Benchmark for LaAuSb (P63/mmc)

Lattice constant a
- calculated, r2SCAN: 4.68 Å
- expt.: 4.638 Å (YPtAs-type hexagonal, 298 K, synchrotron powder XRD)
- expt.: 4.638 Å (295 K, diffraction)

Volume
- calculated, r2SCAN+rVV10: 26.65 Å³/atom
- calculated, PET-MAD-S 1.6 (machine-learned potential): 26.99 Å³/atom
- calculated, r2SCAN: 27.12 Å³/atom
- calculated, PBEsol: 25.92 Å³/atom
- expt.: 26.13 Å³/atom (295 K, diffraction)

Lattice constant c
- calculated, r2SCAN: 17.12 Å
- expt.: 16.831 Å (YPtAs-type hexagonal, 298 K, synchrotron powder XRD)
- expt.: 16.831 Å (295 K, diffraction)